Simulation summary

compound	symmetry	system	functional	highest energy above the Pourbaix hull in the window pH 5 to 9, 0.6 V to 1 V [eV/atom]	peak dissolved plus gaseous atom fraction on an O- and H-free basis for 5 ≤ pH ≤ 9 and 0.6 ≤ E ≤ 1 V [%]	Pilling–Bedworth-type ratio (O-containing solid product volume over parent volume) at the point of lowest stability in the pH 5 to 9, 0.6 to 1 V window	maximum log₁₀ solubility (mol/kg) for pH 5–9 and potentials from 0.6 to 1 V
wulfenite (PbMoO4)	I41/a	pH: 5 9, window: concentration	a Pourbaix diagram (r2SCAN+U, with tabulated energies of ions and oxides)	0.00	0.0	0.0	-7.5